First-principles data

When C19H14NOPS (P-1) is calculated with r²SCAN+rVV10, the V/N is 10.6 A^3/atom. When Ni5CuGe2 (Pbam) is calculated with r2SCAN, the V/N is 11.2 A^3/atom. We ran r2SCAN on Zr3Cu2In3 (P-62m) and found that its V/N is 19.6 A^3/atom. When Na3Nd2ErTe6 (C2/m) is calculated with r²SCAN+rVV10, the V/N is 32.1 A^3/atom. We ran r2SCAN on orthorhombic lanthanum dititanate (Cmc21) and found that its V/N is 12.7 A^3/atom. Experimentally, La2Ti2O7 (P21) has a volume of 12.65 Å³/atom (diffraction). When La6NiPt2 (P21/c) is calculated with r2SCAN, the V/N is 30.6 A^3/atom. When Sr2MnMoO6 (P1) is calculated with r²SCAN+U, the V/N is 12.6 A^3/atom. When Sr2MnMoO6 (P21/c) is measured, the volume is 12.81 Å³/atom (diffraction). We ran r2SCAN on Ca2GaSn2 (C2/m) and found that its V/N is 27.0 A^3/atom. We ran r²SCAN+rVV10 on CuC10O2N2H8S2 (P-1) and found that its V/N is 10.6 A^3/atom. When it is measured, the volume is 10.94 Å³/atom (150 K, diffraction). When Ca3MgZn8 (R3m) is calculated with r2SCAN, the V/N is 18.8 A^3/atom. We ran r²SCAN+rVV10 on Sn4Te3Se (Cmmm) and found that its V/N is 30.5 A^3/atom. We ran r²SCAN+U+rVV10 on (H3O)Fe(AsF6)2F (Pnma) and found that its V/N is 11.4 A^3/atom. When Ti3Ni4Ga2 (P-3m1) is calculated with r2SCAN, the V/N is 12.8 A^3/atom. When Tl3ZnCl5 (I4/mcm) is calculated with r²SCAN+rVV10, the V/N is 27.2 A^3/atom. When Na4BaHg3F12 (Im-3) is calculated with r2SCAN, the V/N is 14.5 A^3/atom. We ran r2SCAN on TaAgAu4 (P4/mmm) and found that its V/N is 17.4 A^3/atom. When Ti6Fe5Ir (Immm) is calculated with r2SCAN, the V/N is 13.4 A^3/atom. We ran r2SCAN on ScCoP (P21/m) and found that its V/N is 13.7 A^3/atom. When Rb2NpO2F4 (C2/m) is calculated with r²SCAN+U, the V/N is 17.9 A^3/atom. We ran r2SCAN on HfFeAl2 (Pnma) and found that its V/N is 15.8 A^3/atom. We ran r2SCAN on Sr3Sn4Sb (I4/mcm) and found that its V/N is 32.2 A^3/atom. We ran r2SCAN on SrGa2P2 (P21/c) and found that its V/N is 22.5 A^3/atom. When Sr2PtBiN (P4/mmm) is calculated with r²SCAN+rVV10, the V/N is 24.7 A^3/atom. When Sr2Pd5In4 (Fmmm) is calculated with r2SCAN, the V/N is 22.8 A^3/atom. We ran r2SCAN on LaGaSn (P3m1) and found that its V/N is 27.1 A^3/atom. When Zr2Au (C2/m) is calculated with r2SCAN, the V/N is 21.0 A^3/atom. As measured, Zr2Au (I4/mmm) has a volume of 20.52 Å³/atom (diffraction). When NaGd3Ti2Sb2O14 (C2/m) is calculated with r2SCAN, the V/N is 12.3 A^3/atom. When ZrAl3-type Pd3In is calculated with r2SCAN, the V/N is 16.0 A^3/atom. We ran r2SCAN on SrCaAu2P2 (P-3m1) and found that its V/N is 21.9 A^3/atom. When Al2UO6 (C2/m) is calculated with r2SCAN, the V/N is 10.7 A^3/atom. We ran r²SCAN+rVV10 on RaCeCuS3 (Cmcm) and found that its V/N is 25.2 A^3/atom. We ran r2SCAN on Ba5Sb (C2/m) and found that its V/N is 57.8 A^3/atom.